{"formula": "CrNbO4", "sg": "C2/m", "experimental value": "CrNbO4 (alloy, P42/mnm): bulk modulus = 180 GPa", "xc": "r2SCAN+U", "bulk modulus K [GPa]": 179}
{"formula": "Ba2Te7O16", "sg": "P1", "xc": "r2SCAN meta-GGA", "bulk modulus K [GPa]": 20}
{"formula": "MgAu2Ga", "sg": "P6_3/mmc", "xc": "r2SCAN meta-GGA", "bulk modulus K [GPa]": 107}
{"formula": "Zr3GeC", "sg": "Cmcm", "xc": "r2SCAN meta-GGA", "bulk modulus K [GPa]": 153}
{"formula": "Lu2S3", "sg": "R-3c", "xc": "r2SCAN+rVV10", "bulk modulus K [GPa]": 84}
{"formula": "Fe5Ni3", "sg": "Cmmm", "xc": "r2SCAN meta-GGA", "bulk modulus K [GPa]": 180}
{"formula": "Re6IrB3", "sg": "P6_3mc", "xc": "r2SCAN meta-GGA", "bulk modulus K [GPa]": 383}
{"formula": "BiInGe2Te6", "sg": "R3", "xc": "r2SCAN+rVV10", "bulk modulus K [GPa]": 25}
{"formula": "AcMg2Ag4", "sg": "I4/mmm", "xc": "r2SCAN meta-GGA", "bulk modulus K [GPa]": 66}
{"formula": "γ-Fe2SiO4", "experimental value": "bulk modulus = 200 GPa (ringwoodite, isothermal, converted from adiabatic, ultrasonic)", "xc": "r2SCAN+U", "bulk modulus K [GPa]": 200}
{"formula": "MoTc6C", "sg": "P3m1", "xc": "r2SCAN meta-GGA", "bulk modulus K [GPa]": 307}
{"formula": "Zn3CrN4", "sg": "Pmn2_1", "xc": "r2SCAN meta-GGA", "bulk modulus K [GPa]": 169}